First-principles data

Calculations on BiAg2AsO6 in R3, rhombohedral with DFT-LDA yield a volume of 12.7 Å^3/atom.

Calculations on SrCaPb2O6 in I-42m with DFT-LDA (remark: doubtful: it includes the strain energy of another functional's geometry) yield a formation energy from the elements of -2.02 eV atom⁻¹.

With SevenNet-l3i5 (machine-learned potential), we obtain for VTi6SiC4 in P-6m2, hexagonal a Hill shear modulus of 80.25 GPa, an E_VRH of 208.9 GPa, a C11 of 331.6 GPa, a C12 of 134.3 GPa, a C13 of 104.9 GPa and a C33 of 248.8 GPa.

With optB86b-vdW, we obtain for TiNiTl in P-62m a DOS near E_F (about ±0.2 eV) of 0.677 states/eV per atom, a spin polarisation near the Fermi level of 30.02 % and a largest local spin magnetic moment μ_spin of 0.282 μB.

Calculations on ZrHfGeO6 in P3m1, trigonal with DFT (PBE) yield a formation energy from the elements of -2.58 eV atom⁻¹.

With HSE06@PBE, we obtain for Ga4ZnCdO8 in F-43m, cubic ([110] axis strained by +2.4%, remaining dimensions unchanged) a calculated minimum direct energy gap of 3.376 eV.

In the lab, SrCoO3 (Pm-3m) shows a net moment of 0.5 μB/atom (on a bulk sample). With DFT (PBE), we obtain for cubic perovskite strontium cobaltate (biaxially strained by -1% in the (001) plane) a net magnetization of 0.52 Bohr magnetons per atom.

Experiment gives ZrO2 (baddeleyite, P21/c) a size of the birefringence of 0.07 (single crystal, at 589 nm). Experiment gives ZrO2 (phase not stated) an electronic permittivity of 4.8 (refractive index squared) and a refractive index of 2.2 (mean index). With r2SCAN meta-GGA, we obtain for anatase-type zirconium oxide a lowest zone-centre optic mode frequency (negative when imaginary) of 136.6 cm⁻¹, an orientationally averaged electronic relative permittivity ε_r,∞ of 4.122, a long-wavelength refractive index n_∞ averaged over polarisation directions of 2.030 and an optical anisotropy Δn (n_e − n_o) of -0.037.

With r2SCAN meta-GGA, we obtain for NbIn2SbO8 in Cm, monoclinic a volume of 14.2 Å^3/atom.

With TPSS, we obtain for Co3Fe in Pm-3m a volume of 10.8 Å^3/atom.

Calculations on SnSi4C5 in I-4m2, tetragonal with r2SCAN meta-GGA yield a m_e* of 0.30 m0.

Calculations on InScS3 in P63/mmc with DFT (PBEsol) yield a theoretical density of 3.745 g/cm³, an average nearest-neighbour interatomic distance of 2.524 Å, a lattice parameter a of 4.112 Å, a c-axis lattice parameter of 15.50 Å and a mean distance between the S site and its first-shell neighbors of 2.591 Å.

Calculations on BC2N in P2221, orthorhombic (under 6 GPa pressure) with MS2 yield a volume of 5.7 Å^3/atom.

Experiment gives unstrained LiBiO3 (Pccn) an optical gap of 1.8 eV (diffuse reflectance). Calculations on LiBiO3 (lithium bismuthate) in P21/c, monoclinic (lattice parameters set to LiNbO3 values) with DFT (PBEsol) yield a calculated energy band gap of 0.75 eV.

With PET-MAD-S 1.6 (machine-learned potential), we obtain for ZnMgO2 in P3m1, trigonal (biaxially strained by +1.5% in the (11-20) plane) a volume of 12.0 Å^3/atom.

Calculations on CoFe2Mn in Immm, orthorhombic with r2SCAN meta-GGA (remark: doubtful: it includes the strain energy of another functional's geometry) yield a formation energy from the elements of 0.03 eV atom⁻¹.

When ReTe2 (orthorhombic, Pbca) is measured, the density is 9.712 g/cm³ (calculated from lattice constants). With rVV10, we obtain for ReTe2 (rhenium ditelluride) in P63/mmc, hexagonal a lattice parameter a of 3.748 Å, a c-axis lattice parameter of 13.47 Å, a theoretical density of 8.948 g/cm³, an average nearest-neighbour interatomic distance of 2.736 Å and a minimum distance from Re to any other atom of 2.736 Å.

Calculations on AlB3N2P2 in Pmm2, orthorhombic with rVV10 (remark: doubtful) yield a DOS near E_F (about ±0.2 eV) of 0.109 states/eV per atom.

As measured, unstrained Ni5Y (P6/mmm) has a volume of 13.58 Å³/atom (diffraction). With MACE-MPA-0 (machine-learned potential), we obtain for Ni5Y in P6/mmm, hexagonal (biaxially strained by +1% in the (0001) plane) a volume of 13.9 Å^3/atom.

In experiments on Si0.5Ge0.5 (alloy, amorphous), the optical gap is 1.45 eV (film, hydrogenated a-Si,Ge:H, about 50 at.% Ge, glow discharge, Tauc plot). With DFT (PBE), we obtain for SiGe in I-4m2, tetragonal a calculated energy band gap of 0.48 eV.

With DFT (PBEsol), we obtain for Mo3W4N7 in P-6m2, hexagonal (biaxially strained by -1.2% in the (11-20) plane) a volume of 9.9 Å^3/atom.

With PET-MAD-S 1.6 (machine-learned potential), we obtain for In5GaAs5Sb in P3m1 a C44 of 22.39 GPa, a Hill-averaged Poisson ratio of 0.293, an estimated Vickers hardness (empirical correlation) of 3.932 GPa, a v_L (polycrystal) of 4.008 km/s, a polycrystalline shear wave velocity of 2.170 km/s and a θ_D^el of 235.9 K.

Calculations on TiSiO4 (titanium orthosilicate) in Cmmm, orthorhombic (-2.25% [100] uniaxial strain) with DFT (PBEsol) yield a calculated energy band gap of 0.88 eV.

Calculations on cubic Laves phase Ir2La (-1.2% [110] uniaxial strain) with DFT (PBE) yield a theoretical density of 15.08 g/cm³, an average nearest-neighbour interatomic distance of 2.873 Å, a shortest Ir–neighbor distance in the first coordination shell of 2.702 Å, a longest center-to-vertex distance in the Ir coordination polyhedron of 2.740 Å and an average transverse strain of 0.399 %.